Computed values

ordered Sn<sub>0.4</sub>Si<sub>0.6</sub> (R3m, no. 160) by BEEF-vdW -> volume per atom 26.5 Å^3/atom
Ag4Pb2S2Te3Se (P1) by vdW-DF2 -> volume per atom 34.5 Å^3/atom
Ca<sub>3</sub>SeC<sub>3</sub> (Cmmm, no. 65) by HSE -> volume per atom 21.1 Å^3/atom
SiGeO4 (Cc), +1.6% biaxial strain in the (001) plane by r²SCAN -> volume per atom 16.0 Å^3/atom
Zn<sub>2</sub>SiS<sub>4</sub> (Fd-3m, no. 227) by BEEF-vdW -> volume per atom 18.4 Å^3/atom
Nb<sub>3</sub>CrC<sub>4</sub> (Pm-3m, no. 221) by AM05 -> volume per atom 10.6 Å^3/atom
AgAl2AsSe2 (I-4m2) by HSE -> volume per atom 24.2 Å^3/atom
In<sub>2</sub>NP (Pmn2<sub>1</sub>, no. 31) by r2SCAN+D4 -> volume per atom 19.9 Å^3/atom
B<sub>2</sub>NP (I-42d, no. 122) by WC -> volume per atom 8.5 Å^3/atom
Pd<sub>2</sub>Cl<sub>5</sub>F<sub>3</sub> (Cm, no. 8) by PBE0 -> volume per atom 19.9 Å^3/atom
Hf2Zr2GeSi (C2) by r²SCAN -> volume per atom 19.3 Å^3/atom
In<sub>2</sub>Ga<sub>4</sub>AlSb<sub>7</sub> (Imm2, no. 44) by r²SCAN -> volume per atom 30.7 Å^3/atom
Heusler ZrAu2In (Fm-3m) by SevenNet-l3i5 (machine-learned potential) -> volume per atom 20.0 Å^3/atom; vs observed: volume 19.05 Å³/atom (diffraction)
hexagonal calcium dihydride, input structure: Cmcm, No. 63 by DFT-LDA -> volume per atom 10.2 Å^3/atom; vs observed: CaH2 (Pnma): volume 12.23 Å³/atom (293 K, diffraction)
Ta<sub>2</sub>NbAl<sub>9</sub> (Fmmm, no. 69) by GGA-PBEsol -> volume per atom 15.6 Å^3/atom
MgNbVO<sub>2</sub>F<sub>8</sub> (Cm, no. 8), uniaxial strain ε = +3.6% along [100] by LDA+U -> volume per atom 13.6 Å^3/atom
LaPdZnPb2 (No. 119) by OFR2 -> volume per atom 24.1 Å^3/atom
elemental nitrogen (Immm, no. 71) by rev-vdW-DF2 (remark: doubtful: two programs disagree under rev-vdW-DF2) -> volume per atom 21.8 Å^3/atom
Rh3Cu6InSn2 (C2/m) by HSE -> volume per atom 14.4 Å^3/atom
BaHSI (P63mc) by HSE -> volume per atom 34.2 Å^3/atom
Hf3N4 (C2/m) by r²SCAN -> volume per atom 13.1 Å^3/atom; vs observed: Hf3N4 (I-43d): volume 10.75 Å³/atom (diffraction)
CaSnN2 (No. 122) by r²SCAN -> volume per atom 15.8 Å^3/atom
CsRbIn<sub>2</sub>Br<sub>6</sub> (Cm, no. 8) by MS0 -> volume per atom 44.4 Å^3/atom
ordered Ti<sub>0.75</sub>Zr<sub>0.25</sub> (Pmm2, no. 25) by r²SCAN -> volume per atom 18.9 Å^3/atom
InSbS3 (C2/m), -1% biaxial strain in the (100) plane by rVV10 -> volume per atom 25.0 Å^3/atom
CdGaAlSTe2Se (P1) by TM -> volume per atom 27.7 Å^3/atom
Ag<sub>2</sub>PbBr<sub>4</sub> (C2/m, no. 12) by r²SCAN -> volume per atom 31.6 Å^3/atom
LaFe<sub>2</sub>SbAs (Cmcm, no. 63) by PET-OMat-S (machine-learned potential) -> volume per atom 18.9 Å^3/atom
TiRh<sub>2</sub>Ge<sub>2</sub> (I4/mmm, no. 139), biaxially strained by +3% in the (001) plane by r²SCAN -> volume per atom 16.4 Å^3/atom
Cu<sub>2</sub>CdGeS<sub>2</sub>Se<sub>2</sub> (Fmm2, no. 42) by HSE -> volume per atom 21.7 Å^3/atom
Ga<sub>5</sub>N<sub>2</sub>As<sub>3</sub> (R3m, no. 160) by BEEF-vdW -> volume per atom 19.0 Å^3/atom
LaAu<sub>4</sub> (I4/mmm, no. 139) by PET-OMAD-S (machine-learned potential) -> volume per atom 21.2 Å^3/atom